{"formula": "AuCu3-type ScIn3", "sg": "No. 221", "xc": "SevenNet-0 (machine-learned potential)", "volume [Å³ per atom]": 23.4, "experiment": "volume = 22.18 Å³/atom (diffraction)"}